DFT results

We ran DFT-r2SCAN on BaSrCaAs₂ [Cmc2₁] and found that its frequency of the lowest Γ-point optical mode (negative values denote imaginary frequencies) is 54.11 cm^-1, its orientationally averaged electronic relative permittivity ε_r,∞ is 7.009 and its direction-averaged n(0) is 2.647.

We ran DFT (LDA) on Mo2SSeTe2 [R3m] and found that its E_form is -0.51 eV/atom.

When Sr4PN3 [Cm] is calculated with DFT-r2SCAN, the computed electronic band gap is 0.00 eV.

We ran PET-MAD-S 1.6+D3(BJ) (machine-learned potential) on AgNCO [P21/m] (-4.5% uniaxial strain along [100], other dimensions held) (remark: without LO-TO splitting) and found that its highest-frequency Γ mode without LO–TO splitting is 2226 cm^-1. In experiments on unstrained AgNCO (P21/m), the highest zone-centre phonon is 2152 cm⁻¹ (powder, FT-IR absorption).